formula & symmetry & case & theory & result & lab value \\
\hline
Pt3SnSSe7 & P3m1, No. 156 & under biaxial strain of +2.4% in the (0001) plane & GFN1-xTB (tight binding) & cell volume per atom 18.9 Å³/atom & - \\
In2NP & P-6m2, No. 187 & - & rVV10 & cell volume per atom 25.4 Å³/atom & - \\
AuBiO2 & P3m1 & - & HSE06@PBE & calculated band gap 2.02 eV & - \\
yttrium copper arsenide YCuAs2 & P4/nmm, No. 129 & - & MACE-MPA-0 (machine-learned potential) & cell volume per atom 19.0 Å³/atom & volume = 18.67 Å³/atom (293 K, diffraction) \\